| crystal | symmetry | experimental value | functional | E_form [eV/atom] |
|---|---|---|---|---|
| TlCuS | P4/nmm, No. 129 | formation enthalpy -88.31 kJ/mol (298 K, EMF of cells with a Cu+ solid electrolyte) | DFT (r2SCAN) | -0.34 |